Calculated properties

DFT (PBEsol) predicts that BaCdSbF (P4/nmm) has a lattice constant a of 4.559 angstrom, a lattice constant c of 9.654 angstrom, a density ρ of 6.463 g/cm^3 and a mean nearest-neighbor separation of 2.785 angstrom. When it is measured, a = 4.579 Å (single crystal, 200 K, single-crystal diffraction).
PET-OMat-S (machine-learned potential) gives Nb2VN3 (C2/m) (+2% biaxial strain in the (001) plane) an elastic strain energy of 13.45 meV per atom and a mean in-plane stress (negative in compression) of 10.21 GPa.
PET-OMAD-S (machine-learned potential) predicts that hexagonal-diamond Ge (-0.75% uniaxial strain along [11-20]) has an elastic strain energy of 0.482 meV per atom and an applied uniaxial stress (σ > 0 for tension) of -0.887 GPa.
HSE06@PBE gives In7P4As3 (Cm) a theoretical band gap E_g of 0.85 eV.